Computed values

DFT (LDA) gives a LaFe2Si2(100) slab (I4/mmm, No. 139) (film thickness 6.1 Å) (remark: doubtful) a work function of 4.13 eV.
DFT-PBE gives Ta3Mo3C4Si2 (P-3m1, No. 164) a density of states within about 0.4 eV of the Fermi level of 0.540 states/eV per atom.
WC gives In3Al2GaP2As4 (C2, No. 5) a mean electron mass of 0.04 m_e.
DFT-PBEsol gives a neutral molybdenum vacancy defect in ordered Hf0.5Zr0.5W0.5Mo1.5 (R3m, No. 160) (24 atoms/cell) a mean outward shift of the defect site's first shell of neighbours of -0.111 Å and a largest shift of a host atom of 0.128 Å.
DFT (r2SCAN) predicts that an ordered W0.5Mo0.5N(100) slab (Imm2, No. 44) (film thickness 4.3 Å) has a work function of 4.25 eV.
r2SCAN+SOC gives La4InSnGe4 (P4/m, No. 83) a density of states within about 0.4 eV of the Fermi level of 0.440 states/eV per atom.
PBE+D3(BJ) gives ScNbS2Se2 (P3m1, No. 156) a lattice constant a of 3.423 Å and a lattice constant c of 12.01 Å.
DFT-PBEsol gives ordered Si0.5Ge0.25Sn0.25 (P3m1, No. 156) (remark: doubtful) a density of states within about 0.2 eV of the Fermi level of 0.116 states/eV per atom.
rev-vdW-DF2 predicts that a WMo2(010) slab (Fmmm, No. 69) (film thickness 6.7 Å) has a density of states within about 0.2 eV of the Fermi level of 0.903 states/eV per atom.
DFT-PBE gives ordered Cs0.5Rb0.5AuSe (Amm2, No. 38) a calculated smallest direct gap of 1.843 eV.
GFN1-xTB (tight binding) predicts that CoNi3Si8 (Pm-3m) has a shear modulus (Hill average) of 26.25 GPa, a Young's modulus (Hill average) of 72.89 GPa and an energy of mixing from NiSi2 and CoSi2 in the Fm-3m structure of -6.112 meV/atom.
AM05 gives a Ru(10-10) slab (film thickness 7.0 Å) a density of states within about 0.2 eV of the Fermi level of 1.384 states/eV per atom.
DFT-PBE gives Mo6C5 (C2/m, No. 12) a volume of 11.4 Å³/atom.
When K3SbS4 (Cmc21) is measured, the volume is 29.12 Å³/atom (diffraction). PET-OMAD-S (machine-learned potential) predicts that K3SbS4 (I-43m) has a volume of 28.1 Å³/atom.
PBE+D3 gives a (001) film of AgCl (about 11 Å thick, with Cu for the outermost Ag) an electron affinity of 4.89 eV.
vdW-DF2 predicts that Co2NiCl5Br (Cm, No. 8) (remark: doubtful) has a hole mass (harmonic mean over directions) of 7.468 m_e.
SevenNet-0 (machine-learned potential) gives a neutral Au vacancy (next to 2 As and 1 P) in Sr4Au4AsPBi2 (Imm2) (24-atom cell, from the pure elements) a defect formation energy of 0.63 eV.
DFT-PBEsol predicts that the (001) surface of HfGe2 (Cmcm) (3.8 Å film) has a mean distance to the nearest neighbour of 2.621 Å, a distance between the film's outermost nuclei of 2.318 Å and a shortest distance between two atoms of 2.537 Å.
DFT-PBEsol gives NbVN2 (P-6) an energy of formation of -1.28 eV/atom.
DFT-PBEsol gives the (11-20) surface of MnFeTe2 (P-3m1) (4.1 Å film) a mean distance to the nearest neighbour of 2.590 Å, a distance between the film's outermost nuclei of 2.889 Å and a shortest distance between two atoms of 2.585 Å.
Measurements on Ga2O3 (R-3c) find a band gap of 5.1 eV (α, corundum). DFT-PBEsol gives α-Ga2O3 (R-3c, No. 167) a calculated band gap of 2.74 eV.
DFT-PBE predicts that a BiAs(11-20) slab (R3m, No. 160) (film thickness 16.7 Å) (remark: doubtful: the k-points may have missed a band edge, or a crossing of bands) has a calculated band gap of 0.19 eV.
DFT (LDA) predicts that an InGaAlBSb4(010) slab (Cm, No. 8) (film thickness 10.7 Å) (remark: doubtful: it includes the strain energy of another functional's geometry) has a surface energy of 0.42 J/m2.
hybrid DFT (HSE06) predicts that a LiCuClBr(11-20) slab (P3m1, No. 156) (film thickness 9.7 Å) has a calculated smallest direct gap of 3.886 eV.